Calculated properties

* CsPdCl3 [Ibam], (110) face, 8.3 Å film: hybrid DFT (HSE06) theoretical band gap 3.01 eV
* VFe4AlSi2 [R-3m], Ta substituting for V, 1 in 4: DFT (LDA) (remark: doubtful: it includes the strain energy of another functional's geometry) substitution energy 0.58 eV
* double perovskite Sr2AlTaO6 [Fm-3m], Se substituting for Ta, 1 in 4: hybrid DFT (HSE06) theoretical widest gap near the Fermi level 2.342 eV, theoretical gap between filled and empty levels 1.117 eV, net spin moment of the cell 1 μB, largest spin moment on one atom 0.175 μB
* LaNi2SnP, (100) film, about 11 Å thick (on the ordered crystal's own axes): DFT-PBEsol density of states within about 0.2 eV of the Fermi level 0.663 states/eV per atom
* Hg2Zn3Se4Te [R3m], (010) surface, 4.2 Å film: DFT (r2SCAN) ionization potential 5.76 eV
* Mg2ZrRh [P4mm], (110) face, 9.2 Å film: hybrid DFT (HSE06) (remark: doubtful: it includes the strain energy of another functional's geometry) surface energy 1.22 J/m²
* HfGe3O8 [C2/m]: DFT (r2SCAN) lattice constant a 8.967 Å, lattice constant b 5.972 Å, lattice constant c 4.525 Å
* ZrNi2Al5 [I4/mmm], (100) surface, 8.0 Å film: SG4 (remark: doubtful: it includes the strain energy of another functional's geometry) surface energy 2.03 J/m²
* SrCu2O3 [Cmmm]: DFT (LDA) density of states within about 0.4 eV of the Fermi level 0.305 states/eV per atom
* MnAgIn2S4 [I-42m]: v2-sregTM density of states within about 0.4 eV of the Fermi level 0.308 states/eV per atom, spin polarisation near the Fermi level -52.59 %, largest spin moment on one atom 3.946 μB
* YPdGa2 [Cmcm]: r2SCAN+D3(BJ)+SOC density of states within about 0.4 eV of the Fermi level 0.386 states/eV per atom
* V3Mo2Cr4 [P-3m1], (10-10) face, 3.6 Å film: DFT-PBEsol surface energy 3.39 J/m²
* NbS [P3m1], F substitutional on S, 1 in 18: hybrid DFT (HSE06) substitution energy 0.17 eV
* Sc4AuCu2Ga [R-3m], Zn substituting for Au, 1 in 4: r2SCAN+SOC density of states within about 0.4 eV of the Fermi level 0.658 states/eV per atom
* Pt4Pd5Zn4, (110)-oriented slab, about 14 Å thick (on the ordered crystal's own axes), with Ni for the outermost Pt: HISS theoretical band gap 0.00 eV
* Ti2Nb2GaC3 [P63/mmc], Zr substitutional on Ti, 8.33% Zr: DFT (r2SCAN) density of states within about 0.4 eV of the Fermi level 0.427 states/eV per atom
* TaNb2Ge6 [C222], (001) face, 13.5 Å film: BEEF-vdW density of states within about 0.2 eV of the Fermi level 0.660 states/eV per atom
* In2Al5As6Sb [Cm]: DD-r2SCANH theoretical widest gap near the Fermi level 1.966 eV, theoretical gap between filled and empty levels 1.966 eV
* delafossite CuGaO2 [R-3m], Sb substitutional on Ga, 25% Sb: vdW-DF3-opt1 theoretical widest gap near the Fermi level 0.987 eV, theoretical gap between filled and empty levels 0.987 eV [measured: undoped CuGaO2 (R-3m): band gap 2.55 eV (powder, optical absorption)]
* Fe3Al [P63/mmc], (10-11) face, 9.0 Å film: hybrid DFT (HSE06) (remark: doubtful: it includes the strain energy of another functional's geometry) surface energy 1.95 J/m²
* CsTlTaCl6 [P3m1]: DFT (LDA) formation energy -1.60 eV per atom
* LiC2HO2 [P-1], (010) face, 9.4 Å film: DFT-PBEsol ionization potential 6.31 eV
* SrAl12 [I4/mmm], neutral missing Al atom (site 3 of 3), 52-atom cell: DFT (r2SCAN) mean outward shift of the defect site's first shell of neighbours -0.013 Å, largest shift of a host atom 0.113 Å
* Hf8InGaC4Te2 [Imm2]: N12 (remark: doubtful: it includes the strain energy of another functional's geometry) energy of mixing from Hf4GaC2Te and Hf4InC2Te in the P-6m2 structure 5.779 meV/atom
* scheelite-type BaWO4, Ag substitutional on W, 1 in 8: DFT (r2SCAN) net spin moment of the cell 3 μB, largest spin moment on one atom 0.616 μB
* K2TiF5 [Immm], (100) face, 4.0 Å film: DFT (r2SCAN) largest spin moment on one atom 0.730 μB
* NiIn2 [Fddd], (100) face, 7.9 Å film: hybrid DFT (HSE06) (remark: doubtful: it includes the strain energy of another functional's geometry) surface energy 0.81 J/m²
* LaY2AlC [P4/mmm]: DFT (r2SCAN) density of states within about 0.4 eV of the Fermi level 0.466 states/eV per atom
* Ti5Cu [Cmmm], (100) face, 4.0 Å film: EAM (force field) surface energy 1.49 J/m²
* Rb3As2 [C2/c], (110) face, 12.6 Å film: DFT-PBEsol surface energy 0.21 J/m²
* SnPb [I-4m2]: PET-MAD-S 1.6 (machine-learned potential) energy of mixing from Sn and Pb in the I41/amd structure 25.60 meV/atom
* TaMo2CrN2 [P4mm], Pb substitutional on Ta, 1 in 4: DFT-PBEsol substitution energy 6.87 eV